First-principles data

At the PW91 level, cubic HgCdCs₂Cl₆ in Fm3̄m shows a mean electron effective mass of 0.18 m_e. At the MACE-MPA-0 (machine-learned potential) level, cubic TiZrSrBaO₆ in F4̄3m shows a shear modulus (Hill average) of 76.41 GPa, a Young's modulus (Hill average) of 197.4 GPa, a highest zone-centre vibration of the computed cell of 773.0 cm⁻¹, a Poisson's ratio (Hill average) of 0.292, a longitudinal speed of sound in a polycrystal of 6.861 km/s and a transverse speed of sound in a polycrystal of 3.721 km/s. At the PBEsol+D3(BJ)-ATM level, rhombohedral Ga₃InSbP₃ in R3m shows a longitudinal speed of sound in a polycrystal of 5.068 km/s, a transverse speed of sound in a polycrystal of 2.822 km/s and an elastic Debye temperature of 330.2 K. According to r2SCAN meta-GGA, Cd5S4Se in Imm2 has a calculated smallest direct gap of 1.330 eV. According to DFT (PBE), a neutral Sb antisite on the P site (site 2 of 3) in trigonal In₆P₃AsSb₂ in P3m1 (supercell size: 36 atoms, reference: pure elements) (remark: doubtful) has a formation energy of 0.16 eV. According to rev-vdW-DF2, monoclinic W₃NbTe₈ in Pm has a density of states within about 0.4 eV of the Fermi level of 0.347 states/eV per atom. At the r2SCAN meta-GGA level, the (100) orthorhombic Cd₂SeS surface in Pmn2₁ (8.6 Å slab) shows an electron affinity of 4.19 eV. At the HSE06@PBE level, orthorhombic Bi₂Pd₂Rb₃CsAs₂ in Amm2 shows a calculated band gap of 1.00 eV. At the DFT (PBEsol) level, N substituting for O (site 4 of 5) in rhombohedral Zn₄MgO₅ in R3m (x_N = 20%) shows a lattice constant a of 3.218 Å, a lattice constant c of 40.30 Å, a mean distance from the doped site to its 4 nearest neighbours of 2.015 Å and a change in volume per atom of 1.690 %. At the r2SCAN meta-GGA level, neutral interstitial O in hexagonal Co₆NbTa in P6̄m2 (24 atoms/cell) shows a largest shift of a host atom of 0.280 Å. At the PBE+D3(BJ) level, Ga substituting for Si in a sheet of Si2CO2 (1 in 8) (remark: doubtful) shows a net spin moment of the cell of 0.286 μB and a largest spin moment on one atom of 0.055 μB. At the PET-MAD-S 1.6 (machine-learned potential) level, the (112̄0) rhombohedral Sn₅C₄Ge surface in R3m (7.5 Å slab) shows a surface energy of 1.19 J/m2. At the PW91 level, a (101̄0) slab of Ag (about 10 Å thick, with gold in place of the outermost silver) shows a density of states within about 0.2 eV of the Fermi level of 0.299 states/eV per atom. At the DFT (PBE) level, monoclinic NiPtMnCo₂Fe₅ in Pm shows a density of states within about 0.4 eV of the Fermi level of 1.027 states/eV per atom, a spin polarisation near the Fermi level of -23.06 % and a largest spin moment on one atom of 2.719 μB. According to WC, NiSi2 in Fm-3m has a density of states within about 0.2 eV of the Fermi level of 0.304 states/eV per atom and a mean Fermi velocity of 6.848 10⁵ m/s. According to DFT (PBE), the (010) surface of Fe4Ni in Fmmm (4.0 Å film) has a work function of 4.72 eV. According to DFT (PBEsol), the (112̄0) A-type Y₂O₃ surface (7.3 Å slab) has an electron affinity of 1.64 eV. In experiments on Y2O3 (Ia-3), the electron affinity is 1.84 eV. At the r2SCAN meta-GGA level, S substituting for Se (3-fold site) in hexagonal VNb₄Se₈ in P6₃/mmc (1 out of 16) shows a density of states within about 0.4 eV of the Fermi level of 0.341 states/eV per atom, a spin polarisation near the Fermi level of 13.01 %, a net spin moment of the cell of 4.101 μB and a largest spin moment on one atom of 1.916 μB. According to SCAN, orthorhombic Au₃PdSr₂Ge₄ in C222 (remark: doubtful: it includes the strain energy of another functional's geometry) has a formation energy of -0.68 eV/atom. At the DFT-LDA level, the (100) surface of PbSnSe2 in P4/nmm (4.3 Å film) (remark: doubtful: it includes the strain energy of another functional's geometry) shows a surface energy of 0.32 J/m2. At the DFT (PBEsol) level, Hf2W2N5 in C2/m shows a shortest distance between two atoms of 2.008 Å. At the PBE+D3(BJ) level, a nanosheet of monoclinic Bi₂Sb₂S₃Te₃ in Cm (2-layer stack) (remark: doubtful) shows an electron affinity of 4.75 eV. At the DFT (PBEsol) level, Ta substituting for Hf (4-fold site) in Hf3TiO8 in Fmm2 (1 in 6) shows a lattice constant a of 6.670 Å, a lattice constant b of 7.467 Å, a lattice constant c of 10.34 Å, a mean distance from the doped site to its 4 nearest neighbours of 1.938 Å and a change in volume per atom of 0.626 %. According to HSE06@PBE, a nanosheet of rhombohedral Sb₂SeTe₂ in R3m (2-layer stack) has a calculated band gap of 0.60 eV. In the lab, bulk Sb2SeTe2 (alloy, R-3m) shows a band gap of 0.38 eV (4.2 K, infrared transmission). At the BLYP level, the (112̄0) rhombohedral RhF₃ surface in R3̄c (4.9 Å slab) shows a calculated band gap of 0.28 eV. At the PET-OMat-S (machine-learned potential) level, the (001) orthorhombic FeB surface in Cmcm (4.4 Å slab) shows a surface energy of 3.09 J/m2. According to DFT (PBEsol), the (110) cubic AlGaCu surface in F4̄3m (6.1 Å slab) has a work function of 4.54 eV. At the HSE06@PBE level, a nanosheet of hexagonal Ga₂SeS in P6₃mc (1 monolayer) shows a calculated smallest direct gap of 3.200 eV. At the LAK level, V substituting for Ti in TiNb3Mo2C3 in P3m1 (1 in 4) shows a density of states within about 0.4 eV of the Fermi level of 0.457 states/eV per atom. At the r2SCAN meta-GGA level, In substituting for Zn in smithsonite (ZnCO3) in R-3c (1 in 8) shows a calculated widest gap near the Fermi level of 3.303 eV and a calculated gap between filled and empty levels of 0.000 eV. At the DFT (PBEsol) level, β-brass (CuZn) in Pm-3m shows a density of states within about 0.4 eV of the Fermi level of 0.242 states/eV per atom. According to DFT-LDA, monoclinic Cd₂Pb₃Te₅ in C2/m has a calculated gap between filled and empty levels of 0.035 eV.